| compound | symmetry | method | calculated electronic band gap [eV] | lab value |
|---|---|---|---|---|
| HgO3Te | P-1 | HSE06 hybrid DFT | 3.56 | - |
| In2Se3 | R3m | HSE06 hybrid DFT | 1.34 | band gap 1.25 eV (alpha (3R), rhombohedral layered, 300 K, scanning tunnelling spectroscopy) |
| Bi3Cu4Ni4Sb | Fm-3m | r2SCAN+rVV10 | 0.00 | - |
| K2S4SbSeV | Pnma | an optimally tuned hybrid with spin-orbit coupling | 2.95 | - |
| As7Cs7GeS15 | P1 | HSE06 hybrid DFT | 2.78 | - |
| Li12Mg3Zr6N14 | P-3 | r2SCAN meta-GGA | 2.46 | - |
| GeO6Sn2 | P21/c | r2SCAN meta-GGA | 1.82 | - |
| RuTeTi | F-43m | HSE06 hybrid DFT | 1.67 | - |
| Pd3Se2 | R32 | r2SCAN meta-GGA | 0.00 | - |
| Bi2Mg4O9 | Pbcn | HSE06 hybrid DFT | 2.71 | - |
| F7Pb2Sb | Fmm2 | HSE06 hybrid DFT | 5.83 | - |
| ClPZn2 | P-3m1 | HSE06 hybrid DFT | 0.20 | - |
| CoP3Si3 | Cm | DD-r2SCANH | 1.15 | CoP3Si3 (P21): band gap 1.46 eV (powder, diffuse reflectance) |
| MoS2 | P-62c | HSE06 hybrid DFT | 1.72 | - |
| Ca4Li10NaNbS20Si4 | I222 | HSE06 hybrid DFT | 2.47 | - |
| AsIn3Se3 | Pmn21 | G0W0 with spin-orbit coupling | 1.20 | - |